DFT results

When the (110) surface of Cr2Ta2C3 in C2/m (8.6 Å film) is calculated with HSE06, the workfunction is 3.22 eV.
We ran LDA on orthorhombic HfZr5VSb2 in #38 (remark: doubtful: it includes the strain energy of another functional's geometry) and found that its mixing energy relative to Zr6VSb2 and Hf6VSb2 in the P-62m structure is 11.15 meV atom⁻¹.
When orthorhombic Nb4CoNi5Al2 in #38 is calculated with r²SCAN+rVV10 (remark: doubtful: the cell and its end members may not have kept one structure), the mixing energy relative to Nb2Co3Al and Nb2Ni3Al in the P63/mmc structure is -4.848 meV atom⁻¹.
We ran MACE-MPA-0 (machine-learned potential) on Co6BSnPb in F-43m and found that its average volume per atom is 12.5 Å³/atom.
When a neutral interstitial H atom (H_{i}) in monoclinic In2Ga5As6Sb in #8 (simulation box of 42 atoms) is calculated with BEEF-vdW (remark: doubtful), the total magnetic moment per cell is 0.290 μB and the maximum local spin moment is 0.042 μB.
When a Zr substitutional on Ti (ZrTi) in perovskite calcium titanium trioxide in #62 (1/8 substitution) is calculated with HSE06 (remark: doubtful: it includes the strain energy of another functional's geometry), the substitutional energy is -0.44 eV.
We ran r²SCAN+SOC on orthorhombic TaMoGe2Si2 in #38 and found that its electronic DOS in a window of about ±0.4 eV centered on the Fermi energy is 0.271 states/eV per atom.
When a Ga substitutional on Sn (GaSn) in cubic Ti3Sn in #221 (1/8 substitution) is calculated with PBEsol, the substitutional energy is -0.06 eV.
We ran N12-SX on orthorhombic CsAlSe2(1 1 0) in #40 (11.0 Å thin film) (remark: doubtful: it includes the strain energy of another functional's geometry) and found that its surface formation energy is 0.42 J/m^2.
When a F substitutional on B (FB) in cubic YB6 (yttrium hexaboride) in #221 (1/24 substitution) is calculated with r2SCAN (remark: doubtful), the substitutional energy is -0.19 eV.
We ran HSE06+D3(BJ) on a S substitutional on Br (SBr) (site 1 of 3) in orthorhombic ZrIBr2 in #38 (1/16 substitution) (remark: doubtful) and found that its computed max. energy gap near EF is 0.746 eV.
We ran rVV10 on TiSn2S4Te2 in Cm and found that its electronic DOS in a window of about ±0.4 eV centered on the Fermi energy is 0.325 states/eV per atom, its Voigt–Reuss–Hill shear modulus is 15.10 GPa, its Young's modulus (Voigt–Reuss–Hill average) is 39.32 GPa, its highest phonon frequency at q = 0 for the cell used in the calculation is 321.6 1/cm and its VRH Poisson's ratio is 0.302.
When a Cd substitutional on Ag (CdAg) in orthorhombic AgCu4Al3 in #51 (1/4 substitution) is calculated with r2SCAN, the electronic DOS in a window of about ±0.4 eV centered on the Fermi energy is 0.224 states/eV per atom.
We ran PBEsol+D3(BJ) on trigonal Cd3ZnS2Te2(11-20) in #156 (10.7 Å thin film) and found that its computed min. direct gap is 1.305 eV.
We ran GAM on a neutral Sb vacancy (5-fold site) in BaAgCuSb2 in P4/nmm (30-atom cell) and found that its electronic DOS in a window of about ±0.4 eV centered on the Fermi energy is 0.365 states/eV per atom.
When monoclinic Y2C3N6 in #12 is calculated with PBEsol, the computed max. energy gap near EF is 2.361 eV and the computed energy of the lowest unoccupied state relative to the highest occupied state is 2.361 eV.
We ran r2SCAN on trigonal BaMnP2S8 in #147 and found that its average volume per atom is 21.6 Å³/atom.
We ran r²SCAN+SOC on La6Sn2NO in Fm-3m and found that its electronic DOS in a window of about ±0.4 eV centered on the Fermi energy is 0.748 states/eV per atom.
When a Hf substitutional on Sc (HfSc) in cubic ScRhCu4 in #216 (1/4 substitution) is calculated with PBEsol, the substitutional energy is -0.04 eV.
We ran r²SCAN+rVV10 on trigonal KGeO6I in #149 and found that its computed min. direct gap is 3.602 eV.
When a Sc substitutional on Ga (ScGa) in wolframite-type gallium orthotantalate (1/4 substitution) is calculated with DD-RSH-CAM, the computed max. energy gap near EF is 6.414 eV and the computed energy of the lowest unoccupied state relative to the highest occupied state is 6.414 eV. Measurements on undoped GaTaO4 (P2/c) find a band gap of 4.61 eV (powder, diffuse reflectance).
When rhombohedral Zn4SSe2Te in #160 is calculated with vdW-DF3-opt2 (remark: doubtful: it includes the strain energy of another functional's geometry), the heat of formation is -0.62 eV per atom.
When neutral Ge on the Sc site (GeSc) (8-fold site) in orthorhombic Sc3Ge4 in #63 (simulation box of 42 atoms) is calculated with r²SCAN+rVV10, the electronic DOS in a window of about ±0.4 eV centered on the Fermi energy is 0.354 states/eV per atom.
When Sc2Ir3Rh3B4 in P2/m is calculated with r²SCAN-L, the electronic DOS in a window of about ±0.4 eV centered on the Fermi energy is 0.406 states/eV per atom.
When a Ni substitutional on Li (NiLi) in a sheet of LiH2N (8.33% Ni-doped) is calculated with r2SCAN (remark: doubtful), the conduction band minimum below the vacuum level is 2.83 eV.
When an Y substitutional on Hf (YHf) in monoclinic HfSe3 (hafnium triselenide) in #11 (1/8 substitution) is calculated with rVV10, the substitutional energy is -0.43 eV.
When a Ca substitutional on La (CaLa) in rhombohedral LaAlB2O6 in #148 (1/4 substitution) is calculated with MS0, the total magnetic moment per cell is 0.999 μB and the maximum local spin moment is 0.061 μB.
We ran r2SCAN on a F substitutional on O (FO) in B1 cadmium monoxide (1/16 substitution) and found that its electronic DOS in a window of about ±0.4 eV centered on the Fermi energy is 0.036 states/eV per atom.
When hexagonal LaAuGe(11-20) in #187 (11.0 Å thin film) is calculated with r2SCAN, the surface formation energy is 1.18 J/m^2.
We ran HSE06 on orthorhombic Sc4SbP2S in #65 and found that its computed band gap is 0.00 eV.
We ran LDA on a two-dimensional crystal of trigonal PdSeS in #156 (1 layer thick) (remark: doubtful) and found that its conduction band minimum below the vacuum level is 4.54 eV.
When a (0 0 1)-oriented surface of orthorhombic ScSi (scandium monosilicide) in #62 (7.9 Å thin film) is calculated with LDA, the electronic DOS in a window of about ±0.2 eV centered on the Fermi energy is 0.918 states/eV per atom.